Simulation summary

Calculations on a free-standing 2D crystal of PbMgO₂ (P4mm, No. 99) (1 layer) with HSE06@PBE (remark: doubtful) yield an ionization potential of 5.75 eV.

Calculations on the (11-20) surface of Ga4AlN3P2 (R3m) (3.4 Å film) with MACE-MPA-0 (machine-learned potential) yield a surface energy of 0.52 J/m².

With PBE+D3(BJ), we obtain for neutral niobium on the molybdenum site (NbMo) in MoNbSe₄ (P6̄m2, No. 187) (24-atom cell, from the pure elements) a formation energy of -0.54 eV.

Calculations on a neutral vacancy on the yttrium sublattice (VY) (site 2 of 2) in Y₂GaN₃ (P3m1, No. 156) (24-atom cell) with HSE06@PBE (remark: doubtful) yield a calculated widest gap near the Fermi level of 0.782 eV.

Calculations on Sn substituting for In in chalcopyrite CuInSe2 (I-42d) (1 in 8) with GGA-PBEsol yield a lattice constant a of 5.783 Å, a lattice constant c of 11.63 Å, a mean distance from the doped site to its 4 nearest neighbours of 2.716 Å and a change in volume per atom of 0.535 %.

With GGA-PBE, we obtain for the Cr₂NCl (112̄0) surface (P3m1, No. 156) (7.8 Å film) (remark: doubtful: it includes the strain energy of another functional's geometry) a surface energy of 0.64 J/m².

With r2SCAN+rVV10, we obtain for a neutral As vacancy in Cu2As (P4/nmm) (24-atom cell, Cu-rich) (remark: doubtful: it includes the strain energy of another functional's geometry) a formation energy of 1.49 eV.

Calculations on the VNbO₅ (010) surface (Cm, No. 8) (7.4 Å film) with r2SCAN+rVV10 yield an ionization potential of 7.30 eV.

Calculations on LuAgMgB₆ (Amm2, No. 38) with PET-OMAD-S (machine-learned potential) yield a shear modulus (Hill average) of 59.53 GPa, a Young's modulus (Hill average) of 158.7 GPa, a highest zone-centre vibration of the computed cell of 829.9 cm⁻¹ and an energy of mixing from Mg2LuB6 and Ag2LuB6 in the Cmmm structure of 3.144 meV/atom.

Calculations on AlBNP (P3m1, No. 156) (under -1% of biaxial strain in the (0001) plane (on the ordered crystal's own axes)) with PBE+D3 yield a calculated widest gap near the Fermi level of 1.248 eV and a calculated gap between filled and empty levels of 1.248 eV.

Calculations on the (001) surface of MoCr2Ge6 (C222) (6.7 Å film) with r²SCAN (remark: doubtful) yield a calculated band gap of 0.00 eV.

Calculations on a (111) film of Co (about 10 Å thick, with Ru for the outermost Co) with GGA-PBEsol yield a net magnetic moment of 0.79 μB per atom.

With LDA, we obtain for the (110) surface of zinc-blende InP (F-43m) (10.5 Å film) a calculated smallest direct gap of 0.905 eV. Measurements on bulk InP (zincblende, F-43m) find a band gap of 1.34 eV (300 K, direct).

Calculations on the AuCoSi₂ (010) surface (Pmn2₁, No. 31) (16.4 Å film) with GGA-PBE yield a density of states within about 0.2 eV of the Fermi level of 0.374 states/eV per atom.

Calculations on the (110) surface of chalcopyrite AgInSe2 (I-42d) (13.1 Å film) with HSEsol yield an electron affinity of 4.60 eV.

With GGA-PBE, we obtain for the ordered Ge₀.₂₅Si₀.₇₅ (112̄0) surface (R3m, No. 160) (7.8 Å film, hydrogen-capped) an electron affinity of 3.49 eV.

With GGA-PBE, we obtain for the ZnSiN₂ (112̄0) surface (P3m1, No. 156) (9.1 Å film) a calculated band gap of 1.09 eV.

With HSE06@PBE, we obtain for a free-standing 2D crystal of ordered InTe₀.₅Se₀.₅ (P3m1, No. 156) (2 layers) a calculated smallest direct gap of 1.394 eV.

With GGA-PBE, we obtain for the Al₃ZnNi₃Fe (110) surface (P4mm, No. 99) (6.2 Å film) a calculated band gap of 0.00 eV.

With GGA-PBEsol, we obtain for the (010) surface of W2Si3Ge (Amm2) (9.1 Å film) (remark: doubtful) a density of states within about 0.2 eV of the Fermi level of 0.487 states/eV per atom.

With GGA-PBE, we obtain for Pt substituting for Ni in NiSi (Pmmn) (1 in 16) a density of states within about 0.4 eV of the Fermi level of 0.277 states/eV per atom.

With PW91, we obtain for the NbTi₂Zr₂N₅ (100) surface (C2/m, No. 12) (18.2 Å film) (remark: doubtful: it includes the strain energy of another functional's geometry) a surface energy of 2.64 J/m².

With LDA, we obtain for a gallium substitutional on vanadium (Ga_V) in VTiS₄ (P3̄m1, No. 164) (under -2.4% of biaxial strain in the (0001) plane, 1 in 4) (remark: doubtful) a net spin moment of the cell of 0.540 μB.

With WC, we obtain for a neutral N vacancy in α-LiH2N (I-4) (32-atom cell, from the pure elements) (remark: doubtful: it includes the strain energy of another functional's geometry) a formation energy of 3.10 eV.

With GGA-PBE, we obtain for the (100) surface of Ni3Fe (I4/mmm) (5.3 Å film) a density of states within about 0.2 eV of the Fermi level of 1.233 states/eV per atom, a spin polarisation near the Fermi level of -73.94 % and a largest spin moment on one atom of 3.035 μB.

With GGA-PBEsol, we obtain for Ti substituting for Zr in ZrVN2 (P-3m1) (under -4.5% of biaxial strain in the (0001) plane (on the ordered crystal's own axes), 1 in 9) a substitution energy of -0.68 eV.

With LDA, we obtain for a nitrogen substitutional on oxygen (NO) (site 2 of 3) in ε-MoO₃ (1 in 24) (remark: doubtful) a calculated widest gap near the Fermi level of 0.843 eV. Experimentally, undoped MoO3 (orthorhombic alpha-MoO3, Pnma) has a band gap of 3.2 eV.

With GGA-PBEsol, we obtain for the RhRu₅ (100) surface (C2/m, No. 12) (13.1 Å film) a mean distance to the nearest neighbour of 2.600 Å, a distance between the film's outermost nuclei of 10.79 Å and a shortest distance between two atoms of 2.567 Å.

With GGA-PBEsol, we obtain for the ordered Cd₀.₄Hg₀.₄Zn₀.₂S (100) surface (Imm2, No. 44) (8.1 Å film) an ionization potential of 5.71 eV.

With r²SCAN, we obtain for the CsI (001) surface (Fm3̄m, No. 225) (7.6 Å film) a calculated smallest direct gap of 4.713 eV. When bulk CsI (B2 (CsCl-type), Pm-3m) is measured, the band gap is 6.3 eV.

With PET-MAD-S 1.6 (machine-learned potential), we obtain for Sc₂YN₃ (Immm, No. 71) a volume of 12.5 Å³ per atom.

With PET-OMAD-S (machine-learned potential), we obtain for Bi substituting for Sn in PbSnSeTe (R3m) (1 in 7) a substitution energy of 0.37 eV.